1. (110) tetragonal RbKBrI surface [P4/mmm, #123], 14.1 Å film: SCAN E_vac − E_CBM 1.45 eV
2. B20 NiSi: DFT-r2SCAN V/N 11.1 Å3/atom; vs measured: NiSi (Pnma): volume = 12.10 Å³/atom (diffraction)
3. hexagonal ScVSe2Te2 [P-6m2, #187], P replacing Se, 1 in 8: PBE+D3(BJ) length of lattice vector a 3.459 angstrom, unit-cell parameter c 13.50 angstrom, mean dopant–neighbour distance over the 3 closest atoms 2.361 angstrom, change in cell volume per atom 0.770 %
4. AuCuSn2, slab model of the (10-10) surface, about 7 Å thick, with Bi for the outermost Sn: DFT-PBE work function 4.16 eV
5. Sr2MgH6 [P-3m1], (10-10) surface, 9.4 Å film: PET-OMAD-S (machine-learned potential) E_surf 0.69 J/m²
6. (11-20) trigonal SnSi2Ge3 surface [P3m1, #156], 8.1 Å film, hydrogen-capped: DFT-PBEsol film thickness t between the outermost non-hydrogen atom centers 6.459 angstrom, minimum interatomic distance excluding H atoms 2.396 angstrom
7. orthorhombic ZrGeTe4 [Cmc21, #36], Sb replacing Te (site 1 of 4), 1 in 24: PET-OMAD-S+D3(BJ) (machine-learned potential) substitution energy 0.73 eV
8. hexagonal graphite (C), neutral lattice vacancy (site 2 of 2), 48-atom cell, from the pure elements: rVV10 (remark: doubtful) defect formation energy 7.86 eV